According to rigid-ion Morse (force field), Ca4 O5 Zn1 [I4, tetragonal] has a volume of 12.8 Å^3/atom.
According to DFT (PBEsol), Al1 Fe1 H6 K1 [P312, trigonal] has a volume of 10.2 Å^3/atom.
At the PET-MAD-S 1.6 (machine-learned potential) level, Cu3 In2 Sb3 Sn1 [Cm, monoclinic] (-3% uniaxial strain along [010]) shows a volume of 22.2 Å^3/atom.
At the DFT (r2SCAN) level, Hg2 S2 Se1 Zn1 [Cmc2_1, orthorhombic] shows a volume of 24.8 Å^3/atom.
At the DFT (r2SCAN) level, Al1 Ca1 Ga1 Pd5 [Cmmm, orthorhombic] shows a volume of 15.8 Å^3/atom.
At the DFT (PBEsol) level, Ca4Pd3Zn [Pmm2] shows a volume of 23.4 Å^3/atom.
According to SevenNet-l3i5 (machine-learned potential), O8 Si2 Sn1 Zn3 [C2/m, monoclinic] has a volume of 13.4 Å^3/atom.
At the CHGNet 0.3.0 (machine-learned potential) level, Ge1 P4 Pd2 Si5 [P1, triclinic] (-3% uniaxial strain along [010]) shows a volume of 17.8 Å^3/atom.
At the hybrid DFT (HSE06) level, Ge1 Rh1 Sc1 [P-62m, hexagonal] (-1.6% uniaxial strain along [11-20]) shows a volume of 16.2 Å^3/atom.
According to hybrid DFT (HSE06), Cd3 Mg2 Se5 [I-4m2, tetragonal] has a volume of 27.9 Å^3/atom.
At the DFT (PBEsol) level, Ba3 Ca1 O6 Sr2 [C2, monoclinic] shows a volume of 18.2 Å^3/atom.
According to MACE-MPA-0 (machine-learned potential), Ag4 Co1 Cu3 [P3m1, trigonal] (-0.75% biaxial strain in the (10-10) plane) has a volume of 15.0 Å^3/atom.
According to DFT (r2SCAN), C1 Co1 La2 Li1 [P4/mmm, tetragonal] has a volume of 21.1 Å^3/atom.
According to PET-OMat-S (machine-learned potential), As2 Ga2 In5 Sb5 [R3m, rhombohedral] (at 2 GPa) has a volume of 31.3 Å^3/atom.
According to HSE06+D3, CO2 phase III (+2.25% biaxial strain in the (010) plane) has a volume of 15.6 Å^3/atom. As measured, unstrained CO2 (Pa-3) has a volume of 14.82 Å³/atom (150 K, diffraction).
At the rev-vdW-DF2 level, S7 Se3 Sn1 Zr4 [P3m1, trigonal] shows a volume of 23.4 Å^3/atom.
At the HSE06+D3 level, Kr [Fm-3m, cubic] shows a volume of 56.4 Å^3/atom.
At the DFT (PBEsol) level, Ni1 O4 Sr2 [I4/mmm, tetragonal] (no spin) shows a volume of 12.5 Å^3/atom.
At the SevenNet-0 (machine-learned potential) level, InGaAlSb3 [Cm] (-3% uniaxial strain along [001]) shows a volume of 32.0 Å^3/atom.
According to rVV10, LaB6 [Pm-3m] has a volume of 10.3 Å^3/atom. In experiments on it, the volume is 10.26 Å³/atom (diffraction).
According to hybrid DFT (HSE06), Bi1 Pd2 Te1 [P-6m2, hexagonal] (+2.4% uniaxial strain along [1-100]) has a volume of 22.0 Å^3/atom.
According to DFT (PBEsol), Al1 C2 Hf1 W2 [P6_3/mmc, hexagonal] has a volume of 12.7 Å^3/atom.
According to DFT (r2SCAN), Al1 In5 N3 Sb3 [P3m1, trigonal] has a volume of 22.7 Å^3/atom.
At the DFT (r2SCAN) level, Ag5 S4 Sb1 [C2/m, monoclinic] (-1% uniaxial strain along [100]) shows a volume of 20.1 Å^3/atom. Experimentally, unstrained Ag5 S4 Sb1 (Cmc21) has a volume of 20.87 Å³/atom (diffraction).
According to PET-OMat-S (machine-learned potential), Al4 Co1 Ge2 Sc2 [I4/mmm, tetragonal] (-2.4% biaxial strain in the (100) plane) has a volume of 16.5 Å^3/atom.
According to PET-OMat-S (machine-learned potential), P1 Si1 Tl1 [R3m, rhombohedral] has a volume of 25.4 Å^3/atom.
At the DFT (PBEsol) level, Ir7 Ni3 [C2/m, monoclinic] (+2.25% biaxial strain in the (001) plane) shows a volume of 13.5 Å^3/atom.
At the MACE-MPA-0 (machine-learned potential) level, Al3 In4 Sb7 [R3m, rhombohedral] (-1.5% biaxial strain in the (0001) plane) shows a volume of 32.7 Å^3/atom.
At the EAM (force field) level, Pt2Cu7 [P-31m] shows a volume of 11.9 Å^3/atom.
According to DFT (PBEsol), C1 Ge6 Si3 [R3m, rhombohedral] (-1.2% biaxial strain in the (0001) plane) has a volume of 19.3 Å^3/atom.
At the PET-OMAD-S (machine-learned potential) level, AgIn [P4mm] (started as Cmm2) shows a volume of 20.1 Å^3/atom.
According to DFT (PBEsol), ScNiCoGe [F-43m] (at 15 GPa) has a volume of 11.9 Å^3/atom.